Simulation summary

At the DFT (PBEsol) level, Bi3As5 (space group R3m, no. 160) (pressurized to 3 GPa) shows a calculated band gap of 0.00 eV.

According to SevenNet-l3i5+D3(BJ) (machine-learned potential), GeSSe (space group P3m1, no. 156) ((0001) in-plane biaxial strain of -2.4%, no out-of-plane cell relaxation) (remark: without LO-TO splitting) has a top zone-centre optical mode of 340 cm⁻¹.

According to DFT (PBEsol), In2GaP3 (space group I-4m2, no. 119) has a conduction-band effective mass of 0.07 m_0.

At the DFT-LDA level, ordered Sn0.5Ge0.5Te (space group C2/m, no. 12) (C2/m configuration) (remark: doubtful: it includes the strain energy of another functional's geometry) shows a total-energy difference E − E(ordered C2) of 1.257 meV atom⁻¹.

Measurements on NiSi (Pnma) find a formation enthalpy of -83.9 kJ/mol, or -0.435 eV/atom (298 K). According to PW91, B2 NiSi (space group Pm-3m) has a formation enthalpy of -0.23 eV atom⁻¹.

At the DFT (PBE) level, ordered AlP0.5As0.5 (space group Pmn21, no. 31) shows a formation enthalpy of -0.59 eV atom⁻¹.

At the DFT (PBEsol) level, AgZn2InTe4 (space group I-42m, no. 121) shows a mean atomic volume of 30.4 Å³ per atom.

As measured, unstrained LiCl (rock-salt, Fm-3m) has a band gap of 9.5 eV (approximate). At the GW (G0W0@LDA) level, B1 lithium chloride ((111) plane strained biaxially by +3%) shows a calculated band gap of 8.78 eV.

According to MACE-MPA-0 (machine-learned potential), Sc2LaAlO6 (space group R3) (remark: without LO-TO splitting) has a top zone-centre optical mode of 653 cm⁻¹.

When SnO2 (P42/mnm) is measured, the band gap is 3.6 eV (300 K, optical). At the GW (G0W0@PBE) level, rutile tin(IV) oxide shows a calculated band gap of 2.18 eV.

At the DFT (PBEsol) level, zinc-blende Si0.5Ge0.5 (space group F-43m, no. 216) (pressurized to 1 GPa) shows a calculated Eg^dir of 1.698 eV.

According to SevenNet-l3i5 (machine-learned potential), Al3NiN (space group Pm-3m, no. 221) has a lowest zone-center optical phonon frequency (negative if imaginary) of 83.14 cm⁻¹.

According to DFT (PBE), DyNiGa4 (space group Cmcm, no. 63) has a formation enthalpy of -0.53 eV atom⁻¹.

At the SevenNet-0 (machine-learned potential) level, Au2In6Sn (space group P-3m1, no. 164) ((0001) plane strained biaxially by +1.2%) shows a mean atomic volume of 27.3 Å³ per atom.

According to rigid-ion Morse (force field), B8 baria ((0001) plane strained biaxially by +0.5%) has a mean atomic volume of 21.0 Å³ per atom.

Experimentally, unstrained ZnS (wurtzite 2H, P63mc) has a density of 4.09 g/cm³ (X-ray density). Experimentally, unstrained ZnS (wurtzite, P63mc) has a = 3.84, c = 6.28 Å. At the DFT (PBEsol) level, wurtzite zinc monosulfide (uniaxial strain ∥ [11-20]: -1.2%) shows a length of lattice vector a of 3.786 Å, a cell length c of 6.225 Å, a mass density of 4.224 g/cm³, an average nearest-neighbor distance of 2.314 Å, a shortest S nearest-neighbour distance of 2.314 Å and a longest S bond length in the first coordination shell of 2.322 Å.